At the r2SCAN meta-GGA level, the Sb_Ga⁰ defect (site 4 of 7) in As3Ga7Sb4 in No. 8 (periodic cell with 42 atoms) shows a mean radial displacement of the defect's first coordination shell (positive outward) of 0.239 Å and a max. displacement of host atoms of 0.311 Å.

According to PET-OMat-S (machine-learned potential), a (10-10)-oriented surface of AuCoS2 in No. 166 (4.8 Å thick film) has a surface energy per unit area of 0.70 J m⁻².

At the r2SCAN meta-GGA level, a (010)-oriented surface of N2OZr2 in No. 12 (8.5 Å thick film) shows a conduction band minimum below the vacuum level of 2.93 eV.

According to rMS-RPBEl, a (100)-oriented surface of B2Ba2NiO6 in No. 12 (12.3 Å thick film) has a total magnetic moment per atom of 0.18 μ_B/atom.

At the DFT (PBEsol) level, a (110)-oriented surface of Ag3Pd5 in No. 69 (4.5 Å thick film) shows a density of states N(E) averaged over approximately EF ± 0.2 eV of 0.998 states/eV per atom.

At the DFT (PBEsol) level, a (110)-oriented surface of PtTa5W4 in No. 123 (6.9 Å thick film) shows a theoretical E_gap of 0.00 eV.

At the r2SCAN meta-GGA level, Cd2Hg5Te7 in No. 119 shows a cell length a of 4.658 Å and a cell length c of 45.76 Å.

According to HSEsol, a (110)-oriented surface of ordered InAs0.5Sb0.5 in No. 26 (7.7 Å thick film) has a theoretical min. direct gap of 1.304 eV. As measured, InAs0.5Sb0.5 (alloy, zinc blende, F-43m) has a band gap of 0.11 eV (film, 5 K, magneto-infrared transmission).

At the HSEsol level, a (100)-oriented surface of Cd2SeTe2Zn in No. 119 (4.4 Å thick film) shows a theoretical min. direct gap of 2.609 eV.

According to r2SCAN meta-GGA, the Ag_Ti defect in Cu3Au-type Pt3Ti (site fraction 1/8) (remark: doubtful) has a substitution energy E_sub of 2.40 eV.

At the DFT-LDA level, a (100)-oriented surface of ordered AlP0.4Sb0.6 in No. 44 (4.2 Å thick film) shows a conduction band minimum below the vacuum level of 3.77 eV.

At the DFT (PBEsol) level, Zn2OS in I-42d shows a direction-averaged hole mass mh (harmonic mean) of 0.423 mₑ, a modulus of rigidity (Hill average) of 36.78 GPa, an isotropic Young's modulus in the Voigt–Reuss–Hill (VRH) scheme of 98.95 GPa, a c11 of 131.7 GPa and a c12 of 91.67 GPa.

According to r²SCAN+SOC, a (0001)-oriented surface of Ir3Ta in No. 166 (11.1 Å thick film) (remark: doubtful: it includes the strain energy of another functional's geometry) has a surface energy per unit area of 2.83 J m⁻².

At the PET-OMAD-S (machine-learned potential) level, Zr8C5N in Immm shows a modulus of rigidity (Hill average) of 110.7 GPa, an isotropic Young's modulus in the Voigt–Reuss–Hill (VRH) scheme of 272.4 GPa, a highest Γ-point phonon frequency of the simulation cell of 617.0 cm-1, a formation energy referenced to the Cmmm phases of Zr4N3 and Zr4C3 of -4.341 meV/atom, an isotropic Poisson ratio (VRH) of 0.231 and a longitudinal wave velocity of the polycrystalline aggregate of 6.900 km s⁻¹.

According to DFT (PBEsol), NaRuO2 in Pnnm has a mean atomic volume of 9.8 Å³ per atom. As measured, NaRuO2 (R-3m) has a volume of 10.84 Å³/atom (diffraction).

According to DFT (PBEsol), the (010) surface of FePd2Ni6 in C2/m (3.6 Å film) has a density of states N(E) averaged over approximately EF ± 0.2 eV of 1.496 states/eV per atom, a spin polarisation near the Fermi level of -74.10 % and a maximum spin magnetic moment on a single atom of 3.097 μB.